DFT results

At the Stillinger-Weber (force field) level, Cd₄Hg₂SSe₅ (P3m1, trigonal) ((112̄0)-plane biaxial strain: +1.6%) shows an energy relative to the unstrained cell of 4.501 meV/atom and a mean in-plane stress, positive in tension of 1.612 GPa.

At the LDA level, B₂FeNi (Amm2, orthorhombic) (+1.2% strain applied along the [010] axis) shows a density of states within about 0.2 eV of the Fermi level of 0.527 states/eV per atom, a mean Fermi velocity of 2.245 10⁵ m/s, a spin polarisation near the Fermi level of -14.51 %, a largest spin moment on one atom of 0.492 μB, an energy relative to the unstrained cell of 0.914 meV/atom and a uniaxial stress, positive in tension of 2.752 GPa.

At the PET-OMAD-S (machine-learned potential) level, C₂TaV (P6̄m2, hexagonal) (remark: without LO-TO splitting) shows a top optical phonon of 730 cm⁻¹.

According to PET-OMat-S (machine-learned potential), AlMn₂W (Fm3̄m, cubic) has a volume of 12.9 Å³ per atom.

According to vdW-DF-C09, WRh (P-6m2) has a volume of 14.7 Å³ per atom.

According to SevenNet-0 (machine-learned potential), EuHfKNbO₆ (P4₂/mmc, tetragonal) has a shear modulus (Hill average) of 92.41 GPa, a Young's modulus (Hill average) of 233.9 GPa, a highest zone-centre vibration of the computed cell of 834.2 cm⁻¹, an energy relative to the F-43m order of 4.543 meV/atom, a Poisson's ratio (Hill average) of 0.266 and a longitudinal speed of sound in a polycrystal of 6.560 km/s.

At the PBE level, CdMnO₆Ti₂ (R3, rhombohedral) (sheared by +3.6% between the [112̄0] and [0001] axes) shows a net moment of 0.50 μB per atom.

At the PBE level, hexagonal InNi₂ (P6₃/mmc, hexagonal) shows a lattice constant a of 4.322 Å, a lattice constant c of 5.262 Å, a density of 9.060 g/cm³ and a mean distance to the nearest neighbour of 2.540 Å. As measured, it has a = 4.179, c = 5.131 Å (β, InNi2 type).

At the PBE level, PbSi₂ (P3m1, trigonal) shows a bulk modulus of 51 GPa.

According to PBEsol, FeTe (P6₃/mmc, hexagonal) has a density of states within about 0.2 eV of the Fermi level of 0.852 states/eV per atom, a mean Fermi velocity of 3.353 10⁵ m/s, a spin polarisation near the Fermi level of -6.92 % and a largest spin moment on one atom of 1.488 μB. In experiments on FeTe (P4/nmm), the ordered moment is 2 μB (for Fe, approximate, slightly off-stoichiometric).

According to LDA, Co₄NbTi (F4̄3m, cubic) (+3.6% biaxial strain in (111), no Poisson relaxation) has a density of states within about 0.2 eV of the Fermi level of 1.676 states/eV per atom, a spin polarisation near the Fermi level of -2.34 % and a largest spin moment on one atom of 0.169 μB.

At the PBEsol level, CdO (F-43m) (+2% biaxial strain in the (110) plane) (remark: without LO-TO splitting) shows a top optical phonon of 336 cm⁻¹. When unstrained CdO (rocksalt, Fm-3m) is measured, the highest zone-centre phonon is 262 cm⁻¹ (infrared measurements).